DFT results

We ran DFT-r2SCAN on DyIrRu2Sc2 (space group P4/mmm) and found that its electron-phonon resistivity at 300 K is 5.5 micro-ohm cm.
When the (010) surface of RaAu (space group Cmcm) is calculated with DFT-r2SCAN, the work function Φ is 2.19 eV.
When Sr2Ag4Nb3O10 (space group P-42m) is calculated with r2SCAN+rVV10, the V/N is 14.6 Å3/atom.
When GaAl2P3 (space group R3m) is calculated with DFT-HSE06, the calculated band gap Eg is 2.56 eV.
We ran r2SCAN+rVV10 on the BiSe2Sn (10-17) surface (space group R-3m) (remark: perhaps lowered by a distortion) and found that its E_surf is 0.17 J/m^2.
We ran DFT-HSE06 on AlBO3 (space group P6322) (temperature: 300, grain: 20) and found that its largest principal value of the lattice thermal conductivity tensor at room temperature (HSE06, phonon BTE) is 29.43 W/mK, its average lattice thermal conductivity without isotope scattering at room temperature from the Boltzmann transport equation using HSE06 is 28.68 W/mK, its fractional four-phonon scattering rate Γ4/Γ_tot of heat-carrying phonons at room temperature from the HSE06 Boltzmann transport equation (BTE) is 3.3 %, its Λ at κ_cum/κL = 0.5 (HSE06 phonon BTE, 300 K) is 31.2 nm, its a-axis lattice thermal conductivity at room temperature (BTE, HSE06) is 27.83 W/mK and its b-axis lattice thermal conductivity at room temperature (HSE06, phonon BTE) is 27.83 W/mK.
Experimentally, Mg3Bi2 (P-3m1) has a thermal conductivity of 2.36 W/(m K) (in the basal plane, 300 K, less the electrons' part, PPMS thermal transport). We ran DFT-r2SCAN on Mg3Bi2 (magnesium bismuthide) (space group P42/nmc) and found that its lattice contribution to the thermal conductivity along a at room temperature (Boltzmann transport, r2SCAN functional) is 1.71 W/mK, its b-axis lattice thermal conductivity at room temperature from the Boltzmann transport equation with r2SCAN is 1.71 W/mK, its c-axis κ_lat at room temperature from first-principles Boltzmann transport (r²SCAN) is 1.15 W/mK, its phonon mean free path at 50% cumulative lattice thermal conductivity at room temperature (BTE, r2SCAN) is 34.4 nm, its average lattice thermal conductivity κL at room temperature without isotope scattering (Boltzmann transport equation, r2SCAN) is 1.53 W/mK and its 4-phonon to total scattering rate ratio for heat-carrying modes (phonon BTE, r2SCAN, 300 K) is 14.8 %.
When RuP4 (space group P41212) (temperature: 300) is calculated with DFT-r2SCAN, the lattice thermal conductivity along the most conductive direction at room temperature (BTE, r2SCAN) is 16.15 W/mK, the average lattice thermal conductivity κL at room temperature without isotope scattering (Boltzmann transport equation, r2SCAN) is 16.38 W/mK, the 4-phonon to total scattering rate ratio for heat-carrying modes (phonon BTE, r2SCAN, 300 K) is 3.4 %, the phonon mean free path at 50% cumulative lattice thermal conductivity at room temperature (BTE, r2SCAN) is 87.7 nm, the lattice contribution to the thermal conductivity along a at room temperature (Boltzmann transport, r2SCAN functional) is 16.15 W/mK and the b-axis lattice thermal conductivity at room temperature from the Boltzmann transport equation with r2SCAN is 16.15 W/mK.
When CaFe2Na3O12P3 (space group R-3c) is calculated with HSE06, on the structure from r2SCAN+U, of the electrons alone, at long wavelengths, the linear birefringence is 0.003.
We ran r2SCANh on Ba2F9NTi2 (space group P2) and found that its magnetic moment per atom is 0.00 μB/atom.
We ran r2SCAN+rVV10 on BiSbTe3 (space group P21/m) and found that its G is 19 GPa and its Young's modulus E is 46 GPa.
When C2N4Zr (space group Pbcn) is calculated with r2SCAN+rVV10, the integrated infrared intensity per unit volume over the 1800–2500 cm⁻¹ region is 146.25 km/mol per Å³.
When Ba4Br6Fe4Hf2O16PbSr4 (space group Pmna) is calculated with r2SCAN+U, the ρ_calc is 5.86 g/cc and the decomposition energy (negative if stable) is 45 meV/atom.
We ran DFT-r2SCAN on the Ga2O6RhSc (01-12) surface (space group R-3m) (remark: perhaps lowered by a distortion) and found that its E_surf is 1.49 J/m^2.
When Ta2VO6 (space group P42/mnm) is calculated with r2SCAN+U+rVV10, the calculated minimum direct energy gap is 0.84 eV.
We ran DFT-HSE06 on HfO4Ra2 (space group Pbam) and found that its V/N is 17.8 Å3/atom.